DFT results

covellite copper monosulfide (P6_3/mmc, hexagonal) / DFT (r2SCAN) / lattice parameter a 3.773 Å / c lattice constant 16.34 Å; vs observed: a = 3.792, c = 16.34 Å (covellite)
trigonal GaAlBP3 (P3m1, trigonal), Be dopant on a B site (site 1 of 2), site fraction 1/6 / DFT (r2SCAN) / lattice parameter a 3.647 Å / c lattice constant 18.39 Å / ⟨d⟩ from the doped site to its 4 NNs 2.284 Å / volumetric strain based on volume per atom 1.128 %
tetragonal WMo2Al (P4_2/mmc, tetragonal) / DFT (r2SCAN) / lattice parameter a 4.935 Å / c lattice constant 4.997 Å
orthorhombic UAu2Al2 (Cmme, orthorhombic), Lu dopant on a U site, site fraction 1/6 / DFT-PBEsol (remark: not the ground state) / lattice parameter a 5.978 Å / lattice constant b 6.072 Å / c lattice constant 10.49 Å / ⟨d⟩ from the doped site to its 16 NNs 3.314 Å / volumetric strain based on volume per atom -0.224 %
orthorhombic Fe4RhNi3 (Pmma, orthorhombic), Pd dopant on a Ni site (site 3 of 3), site fraction 1/12 / DFT-PBEsol / lattice parameter a 8.261 Å / lattice constant b 5.074 Å / c lattice constant 4.366 Å / ⟨d⟩ from the doped site to its 12 NNs 2.589 Å / volumetric strain based on volume per atom 1.559 %
Mn3Co5Ni2 (P4/mmm) / DFT-PBEsol (remark: not the ground state) / lattice parameter a 2.433 Å / c lattice constant 17.46 Å
cubic NbO (niobium monoxide) (Pm-3m, cubic) / DFT (r2SCAN) / lattice parameter a 4.217 Å / density 7.237 g cm⁻³ / mean nearest-neighbour distance 2.108 Å / shortest nearest-neighbor distance 2.108 Å; vs observed: a = 4.203 Å, density = 7.26 g/cm³ (fcc)
tetragonal Y2BiO2 (I4/mmm, tetragonal) / DFT-PBEsol / lattice parameter a 3.836 Å / c lattice constant 13.34 Å; vs observed: a = 3.873 Å (powder)
orthorhombic ordered Cd0.6Zn0.4S0.6Se0.4 (Imm2, orthorhombic) / hybrid DFT (HSE06) / lattice parameter a 4.077 Å / lattice constant b 4.096 Å / c lattice constant 29.26 Å / density 4.907 g cm⁻³ / mean nearest-neighbour distance 2.477 Å / shortest nearest-neighbor distance 2.390 Å
monoclinic NiAg3Al (Cm, monoclinic) / DFT (r2SCAN) / lattice parameter a 4.891 Å / lattice constant b 2.848 Å / c lattice constant 11.26 Å / density 8.753 g cm⁻³ / mean nearest-neighbour distance 2.712 Å / avg. distance from Ag to its 12 NNs 2.815 Å
tetragonal FeCu2Al4 (I4/mmm, tetragonal) / DFT (r2SCAN) / lattice parameter a 4.053 Å / c lattice constant 11.69 Å
δ′-dititanium nitride, vanadium dopant on a Ti site, x_V = 5% / DFT (r2SCAN) / lattice parameter a 4.121 Å / c lattice constant 8.814 Å / ⟨d⟩ from the doped site to its 3 NNs 2.014 Å / volumetric strain based on volume per atom -0.806 %
beta-MoSi2 (P6222), Pt substituting for Si, 1 in 18 / DFT (r2SCAN) / lattice parameter a 4.649 Å / c lattice constant 6.512 Å / ⟨d⟩ from the doped site to its 10 NNs 2.635 Å / volumetric strain based on volume per atom 1.791 %
rhombohedral RbAlSbH (R3m, rhombohedral) / DFT (r2SCAN) / lattice parameter a 4.398 Å / c lattice constant 19.79 Å
monoclinic HfV2O6 (C2/m, monoclinic), Sb dopant on a vanadium site, site fraction 1/6 / hybrid DFT (HSE06) / lattice parameter a 10.45 Å / lattice constant b 3.458 Å / c lattice constant 7.099 Å / ⟨d⟩ from the doped site to its 5 NNs 2.062 Å / volumetric strain based on volume per atom 3.063 %
tetragonal ScHfRuCo (P4mm, tetragonal), Zr dopant on a Hf site, site fraction 1/8 / DFT (r2SCAN) / lattice parameter a 3.195 Å / c lattice constant 6.358 Å / ⟨d⟩ from the doped site to its 14 NNs 2.940 Å / volumetric strain based on volume per atom 0.252 %